First-principles data

MnB2 (P63/mmc) by r2SCAN+SOC -> net moment 0.6 μB per atom [measured: MnB2 (P6/mmm): saturation moment per atom 0.19 μB (per Mn atom, corrected for Mn3B4 impurity)]
RuRh (Pm-3m, no. 221) by r2SCAN+SOC -> net moment 1.2 μB per atom
IrAgNiCo (Pmm2, no. 25) by GGA-PBEsol -> net moment 0.6 μB per atom
BaVZnF6 (P312) by TASK -> net moment 0.3 μB per atom
FeRhCoSi (F-43m), -2% uniaxial strain along [001] by DFT-LDA -> net moment 1.1 μB per atom
PbCo2La2Si (P4mm, no. 99), constrained to the La2Co2GeSi lattice by PBEsol+SOC -> net moment 0.1 μB per atom
VHf2Ti (F-43m, no. 216) by GGA-PBEsol -> net moment 0.3 μB per atom
CoAuAg2O4 (Pm, no. 6), constrained to the Na2AuCoO4 lattice by mBEEF -> net moment 0.0 μB per atom
WCoF6 (R-3, no. 148) by MVS -> net moment 0.1 μB per atom
inverse Heusler SnRuMn2, (111) biaxial strain, ε∥ = -1.5%, ε⊥ = 0 by GGA-PBEsol (remark: doubtful) -> net moment 0.5 μB per atom
CoCaOS (Cmc2_1, no. 36) by PBEsol+SOC -> net moment 0.0 μB per atom
NaLaVO4 (P4/nmm), -2.25% uniaxial strain along [001], other dimensions held by optB88-vdW (remark: not the ground state) -> net moment 0.1 μB per atom
manganous oxide (Cmc2_1, no. 36) by TASK -> net moment 0.0 μB per atom
Ni5Hf (F-43m, no. 216) by GGA-PBEsol -> net moment 0.0 μB per atom
PtTiS2Te2 (P3m1, no. 156) by r2SCAN+rVV10 -> net moment 0.0 μB per atom
Ga2Co3Ge (Cmmm, no. 65), [100], [001] shear strain component = +2.4% by r²SCAN -> net moment 0.3 μB per atom
GdNi4Sn (Cmmm) by r²SCAN -> net moment 1.2 μB per atom
GaCoLaCa (F-43m, no. 216) by HSEsol (remark: not the ground state) -> net moment 0.4 μB per atom
PtNi2Al (I-4m2) by LDA (VWN) -> net moment 0.0 μB per atom
Nb2CrCN2 (Immm, no. 71) by r2SCAN+rVV10 -> net moment 0.0 μB per atom
FeN2 (Pnnm), on the lattice of RuN2 by HSE -> net moment 1.2 μB per atom
Ni4CoMn (Pmm2, no. 25) by rVV10 -> net moment 1.2 μB per atom
MnFeO3 (R-3, no. 148) by GGA-PBEsol -> net moment 0.2 μB per atom
GeMoTe3 (R-3, no. 148) by r²SCAN -> net moment 0.6 μB per atom
ZnFe (Pm-3m, no. 221) by PBEsol+SOC -> net moment 1.1 μB per atom
Pt8Co (I4/mmm, no. 139), under 15 GPa pressure by mBEEF -> net moment 0.4 μB per atom
RhSrF6 (R-3, no. 148) by r²SCAN -> net moment 0.1 μB per atom
FePb (P6/mmm) by HISS -> net moment 1.5 μB per atom
Ni5Ge (Cmmm) by GGA-PBEsol -> net moment 0.1 μB per atom
Pt2FeMg (P4/mmm, no. 123), ε_biax = +1% in the (001) plane by r²SCAN -> net moment 1.0 μB per atom
CoFe2Ge (P4/mmm, no. 123), ε_biax = +0.5% in the (100) plane by HISS -> net moment 2.0 μB per atom [measured: unstrained CoFe2Ge (F-43m): saturation moment per atom 1.25 μB (polycrystal, 5 K, SQUID magnetometry at 5 T)]
GdNi4In (F-43m) by SCAN+rVV10 -> net moment 1.1 μB per atom [measured: saturation moment per atom 1.15 μB (powder, 2 K, SQUID magnetometry)]